DFT results

At the CHGNet 0.3.0+D3(BJ) (machine-learned potential) level, C₂₄H₁₆ in P2₁ (at 4 GPa) (remark: doubtful: it relaxed to a cell whose proportions differ from the given one's by over 8%) shows a mean atomic volume of 7.3 Å³ per atom. Experiment gives C24H16 (P21) at ambient pressure a volume of 9.31 Å³/atom (293 K, diffraction). At the GGA-PBEsol level, Pd₆IrCr in P4/mmm (remark: doubtful) shows a mean atomic volume of 14.3 Å³ per atom. According to rev-vdW-DF2, MoNb₂TiS₈ in Imm2 has a mean atomic volume of 18.8 Å³ per atom. According to rVV10, C24H15F6O8SbS8 in P-1 has a mean atomic volume of 11.6 Å³ per atom.